Computed values

* orthorhombic ZnAlPSe (space group Pca2$_1$), temperature: 900, bands: hse06, carriers: holes, doping: 19: strained cells' levels (r2SCAN, without spin-orbit coupling) deformation potential E$_{def}$ of the valence band 2.3 eV
* Zr$_2$InC MAX phase: phonons alone in r2SCAN, at 300 K conduction-electron mean free path at 300 K calculated with r2SCAN plus any correction for spin-orbit interaction 14.3 nm, phonon-limited electrical resistivity at 300 K 15.62 μΩ cm
* SrAl12O19 (space group P63/mmc): r2SCAN+rVV10 magnetization M 0.00 μB/atom
* orthorhombic Rb$_2$PO$_3$F (space group Pnma): HSE06+D3 E$_f$ -2.58 eV per atom
* TiGeTe6 (space group C2/m), (40-1) surface: r2SCAN+rVV10 surface energy σ 0.18 J/m²
* spinel ZnFe2O4 (space group Fd-3m): DFT-HSE06 calculated energy gap 3.28 eV [expt.: optical gap = 1.9 eV (spinel, bulk)]
* tetragonal SmMnSbO (space group P4/nmm): DFT-r2SCAN (remark: 4f moments left out) maximum on-site magnetic moment 4.02 μ_B, spontaneous magnetization 0.00 T, E(lowest non-FM order) − E(FM) -346 meV per magnetic atom
* α-Si$_3$N$_4$: DFT-r2SCAN κ$_{lat}$ along the a axis at 300 K from the phonon Boltzmann equation in r2SCAN 139.73 W/(m·K), κ$_{lat}$,b (300 K, BTE, r2SCAN) 139.73 W/(m·K), c-axis lattice thermal conductivity at 300 K from the Boltzmann transport equation with r2SCAN 183.24 W/(m·K), Λ$_{50}$ at 300 K (phonon BTE, r2SCAN) 665.1 nm, average LTC at 300 K excluding isotope scattering, from r2SCAN Boltzmann transport calculations 158.21 W/(m·K), fractional four-phonon contribution to the inverse lifetime of heat-carrying phonons at 300 K from Boltzmann transport theory at the r2SCAN level 1.4 % [expt.: thermal conductivity = 59 W/(m K) (300 K)]
* tetragonal Ba$_3$Nb$_2$S$_7$ (space group I4/mmm): DFT-r2SCAN ρ(300 K) for 8 nm × 8 nm wire (r2SCAN, SOC-corrected where applicable) 45.1 μΩ cm, Drude relaxation time at 300 K 9.8 fs, r2SCAN Ziman electron-phonon resistivity at 77 K, SOC-corrected where applicable 8.32 μΩ cm, plasma energy ħω_p (r2SCAN) 2.97 eV, phonon-limited TCR at 300 K (r2SCAN, including any SOC correction) 0.371 % per K, resistivity anisotropy ρ$_{max}$/ρ$_{min}$ (r2SCAN, with any spin-orbit correction) 78.64
* orthorhombic ZnGaON (space group Pmc2$_1$): perturbation theory (r2SCAN) ε$_{inf}$ specified in the AMSET settings 5.1
* VO2(B) (space group C2/m), (60-1) surface: DFT-r2SCAN surface energy σ 0.89 J/m²
* Zr4Cu3 (space group I4/mmm), (110) surface: DFT-r2SCAN workfunction 3.72 eV
* monoclinic ordered GdI$_{0.5}$Cl$_{2.5}$(10$\bar{2}$) surface (space group Pm): DFT-r2SCAN surface energy σ 0.09 J/m²
* monoclinic Mg$_2$ZnTe$_3$ (space group Cc): AMSET without the carriers' screening of phonons (r2SCAN's bands fitted to HSE06's, with spin-orbit coupling) p-type carrier mobility at 900 K computed with AMSET 8 cm²/(V s), maximum p-type power factor at 900 K from AMSET 10.4 μW/(cm K²), thermoelectric power from AMSET for 10¹⁹ holes/cm³ at 900 K 468 uV/K, peak p-type ZT at 900 K with an assumed lattice thermal conductivity 0.67, hole mobility μ$_h$ at 900 K along the second-highest-mobility axis (AMSET) 8 cm²/(V s), inverse hole lifetime due to polar phonons in the impurity-free crystal at 900 K 237.0 per ps
* Ca2Y2Al4O11 (space group Cm), (201) surface: DFT-r2SCAN surface energy σ 1.33 J/m²
* Ti4GaC2 (space group Cmcm): DFT-r2SCAN E$_f$ -0.81 eV per atom